Simulation summary

When the (010) surface of CrAl (Pnma) (4.1 Å film) is calculated with DFT-LDA (remark: doubtful), the largest spin moment on one atom is 1.564 μB.
We ran r2SCAN meta-GGA on Mg3MnN3 (P-3, trigonal) and found that its largest spin moment on one atom is 1.880 μB.
When Ti3Pt2Zn (Pmma) is calculated with DFT-LDA (remark: doubtful), the largest spin moment on one atom is 0.000 μB.
When Cd4MnS4Se (I-4, tetragonal) is calculated with HISS, the largest spin moment on one atom is 4.536 μB.
When a TiMnIrSn(110) slab (F-43m, cubic) (8.7 Å thick) is calculated with DFT-LDA, the largest spin moment on one atom is 3.537 μB.
We ran HSEsol on the (10-10) surface of Ag2Cr2TiSe6 (P-31m) (16.3 Å film) and found that its largest spin moment on one atom is 3.174 μB.
When a neutral interstitial lithium atom in LaOH (F-43m, cubic) (supercell size: 24 atoms) is calculated with r2SCAN meta-GGA, the largest spin moment on one atom is 0.087 μB.
We ran DFT (PBEsol) on ErAl3B4O12 (R32) and found that its largest spin moment on one atom is 2.872 μB.
We ran DFT (PBEsol) on a bromine atom occupying an oxygen lattice site (site 1 of 2) in scandium aluminate perovskite (Pnma, orthorhombic) (substitution level 1/24) (remark: doubtful: the cell, or its vacuum, may be too small for this result) and found that its largest spin moment on one atom is 0.280 μB.
When a neutral P vacancy in Al3P2Sb (Imm2) (54-atom cell) is calculated with HSE06 hybrid DFT, the largest spin moment on one atom is 0.093 μB.
As measured, NiTiO3 (R-3) has an ordered moment of 2.2 μB (trigonal, for Ni, 4.2 K). When ilmenite nickel titanate (R-3, rhombohedral) is calculated with DFT-LDA (remark: not the ground state), the largest spin moment on one atom is 1.495 μB.
We ran DFT (PBEsol) on an indium atom occupying a tungsten lattice site in a sheet of WMoSSe3 (substitution level 1/6) and found that its largest spin moment on one atom is 0.106 μB.
We ran r2SCAN meta-GGA on a Sr2Ru3O8(110) slab (C2/m, monoclinic) (16.2 Å thick) and found that its largest spin moment on one atom is 1.309 μB.
We ran rSCAN on HfTiV2O8 (Pm, monoclinic) and found that its largest spin moment on one atom is 1.046 μB.
We ran PBEsol+SOC on Cs2RhF4Cl2 (I4/mmm) and found that its largest spin moment on one atom is 0.506 μB and its largest orbital moment on one atom, in size is 0.121 μB.
We ran HSE03 on a MgCoO3(0001) slab (R-3, rhombohedral) (9.0 Å thick) and found that its largest spin moment on one atom is 1.035 μB.
We ran HSE06 hybrid DFT on neutral antisite iron on the nickel sublattice (site 3 of 3) in FePd2Ni5 (Pbam, orthorhombic) (supercell size: 32 atoms) and found that its largest spin moment on one atom is 3.558 μB.
When a niobium atom occupying a hafnium lattice site in NaBiHf2O6 (C2/m, monoclinic) (substitution level 1/6) is calculated with AK13 (remark: doubtful: differences from other cells or methods may come from unequal k-meshes, smearings or other settings), the largest spin moment on one atom is 0.879 μB.
We ran HISS on a (100) thin film of LaTaGe (thickness: approx. 8 Å, indexing: ordered cell, substitution: Ce for outermost La) and found that its largest spin moment on one atom is 1.087 μB.
When a TiMn2O6(10-10) slab (P-31m, trigonal) (16.5 Å thick) is calculated with r2SCAN meta-GGA (remark: not the ground state), the largest spin moment on one atom is 2.575 μB.
We ran r2SCAN+rVV10 on Cs2NaMnH6 (P-3m1, trigonal) and found that its largest spin moment on one atom is 1.723 μB.
When a rhenium atom occupying a copper lattice site in chalcopyrite CuBS2 (10% Re-doped) is calculated with HSE06 hybrid DFT (remark: doubtful: differences from other cells or methods may come from unequal k-meshes, smearings or other settings), the largest spin moment on one atom is 1.304 μB.
When a bismuth atom occupying a tellurium lattice site in ZnInAsTe (R3m, rhombohedral) (substitution level 1/7) is calculated with HLE16, the largest spin moment on one atom is 0.271 μB.
We ran DFT (PBEsol) on the (11-20) surface of NiAg2Cu4 (R3m) (4.0 Å film) and found that its largest spin moment on one atom is 0.632 μB.
When a Tl2ReCl2Br4(110) slab (C2/m, monoclinic) (5.7 Å thick) is calculated with HISS (remark: not the ground state), the largest spin moment on one atom is 2.190 μB.
We ran r2SCAN meta-GGA on P substituting for O (next to 1 Ca, 1 O and 2 Zr) in CaZr2TeO8 (Cmmm) (12.5% P) (remark: doubtful) and found that its largest spin moment on one atom is 0.565 μB.
We ran HSE06 hybrid DFT on a Sr2CuCrO3S(100) slab (P4/nmm, tetragonal) (3.9 Å thick) and found that its largest spin moment on one atom is 2.467 μB.
We ran r2SCAN meta-GGA on Rb2RhCo2S4 (Fmmm) and found that its largest spin moment on one atom is 1.187 μB.
Experiment gives CrSbS3 (Pnma) an ordered moment of 2.37 μB (for Cr, neutron powder diffraction). When CrSbS3 (chromium antimony trisulfide) (Pnma, orthorhombic) is calculated with r2SCAN meta-GGA, the largest spin moment on one atom is 2.895 μB.
When a neutral fluorine vacancy in AgNiSO4F (P-1, triclinic) (supercell size: 32 atoms) is calculated with r2SCAN meta-GGA, the largest spin moment on one atom is 1.722 μB.
In the lab, Ba3MnNb2O9 (P-3m1) shows an ordered moment of 4.91 μB (for Mn, 1.5 K, neutron powder diffraction). When Ba3MnNb2O9 (barium manganese niobate) (P-3m1, trigonal) is calculated with r2SCAN+rVV10, the largest spin moment on one atom is 4.322 μB.
When CmO2 (Fm-3m, cubic) is calculated with HSE06 hybrid DFT, the largest spin moment on one atom is 6.031 μB.